CuAgBaSiSe4 (space group No. 9), temperature: 300 / hybrid DFT (HSE06) / lattice thermal conductivity in its best direction at 300 K by the Boltzmann equation in HSE06 0.65 W/(m K) / mean lattice thermal conductivity with one isotope of each element at 300 K by the Boltzmann equation in HSE06 0.60 W/(m K) / share of the heat-carrying phonons' scattering that is by four-phonon collisions at 300 K by the Boltzmann equation in HSE06 17.8 % / free path beyond which half of the heat is carried at 300 K by the Boltzmann equation in HSE06 26.3 nm / lattice thermal conductivity along a at 300 K by the Boltzmann equation in HSE06 0.57 W/(m K) / lattice thermal conductivity along b at 300 K by the Boltzmann equation in HSE06 0.55 W/(m K)
NaLaSn2P4S12 (space group No. 1) / DFT (r2SCAN) / formation energy -0.77 eV/atom
PbZn2N (space group No. 194) / DFT (r2SCAN) / root-mean-square Fermi velocity 7.48 10⁵ m/s / plasma frequency along a 6.64 eV / plasma frequency along b 6.64 eV / plasma frequency along c 2.96 eV
Cs2Au3Br (space group P-3m1), (11-21) surface / r2SCAN+rVV10 / work function 2.99 eV
ThMg2SiN4 (space group No. 152) / DFT (r2SCAN) / density 5.86 g/cm³ / energy above competing phases 134 meV/atom / cohesive energy 5.43 eV/atom
zinc-blende BP (space group F-43m) / Boltzmann equation in r2SCAN / ratio of the best direction's lattice thermal conductivity to the worst's at 300 K by the Boltzmann equation in r2SCAN 1.00 / lattice thermal conductivity in its worst direction at 300 K by the Boltzmann equation in r2SCAN 469.91 W/(m K) / mean width of the phonons, as a share of their frequency, in r2SCAN at 300 K 0.1 % / mean lattice thermal conductivity at 300 K by the Boltzmann equation in r2SCAN 469.91 W/(m K) [lab value: thermal conductivity 350 W/(m K) (300 K)]
TaSnO3N (space group No. 8) / DFT (r2SCAN) / density 8.34 g/cm³ / cohesive energy 6.06 eV/atom
Sr2CsI5 (space group No. 140) / hybrid DFT (HSE06) / calculated least direct gap 4.54 eV / calculated band gap with spin-orbit coupling 4.30 eV / density 4.43 g/cm³ / energy above competing phases 21 meV/atom
Ba2Fe2SiO7 (space group Cmm2), element: O / r2SCAN, with a core hole / mean O 1s binding energy with a core hole 528.98 eV / range of the O 1s binding energies over the sites 3.13 eV
CaAlO(BO3) (space group Pccn) / DFT (r2SCAN) / bulk modulus 90 GPa
AlPdSi (space group No. 216) / DFT (r2SCAN) / volume 16.1 Å³/atom
Zn3Ir3TiHf2 (space group No. 63) / DFT (r2SCAN) / magnetic moment 0.00 μB/atom